DFT results

| crystal | space group | experiment | theory | result |
|---|---|---|---|---|
| LiCaAgC4 | P1 | - | r²SCAN | volume per atom 15.4 Å³ per atom |
| TlMgGaO4 | R3m | - | r²SCAN | formation energy per atom -1.86 eV atom⁻¹ |
| KAlO2 (potassium aluminate) | I-42d | - | DD-r2SCANH | DD-r2SCANH minimum direct gap minus fundamental gap 0.00 eV |
| YRhGa | Pnma | - | GGA-PBE | compression modulus 109 GPa |
| AgBaScSe3 | Cmcm | - | r2SCAN+rVV10 | computed smallest direct gap 1.40 eV |
| RbPb2Br5 | I4/mcm | optical gap = 3.42 eV (polarized optical absorption edge) | HSE06 | computed bandgap energy 3.82 eV |
| LaNiPt4 | P6/mmm | - | r²SCAN | largest site-resolved magnetic moment 0.81 μB; saturation magnetic polarisation J_s 0.12 T; magnitude of the spin polarization at the Fermi level 13 %; energy gain of the FM state over the most stable alternative spin configuration 5 meV per magnetic atom |
| Sr2FeO3F | P4/mmm | Sr2FeO3F (P4/nmm): volume = 14.05 Å³/atom (293 K, diffraction) | r2SCAN+U | volume per atom 14.3 Å³ per atom |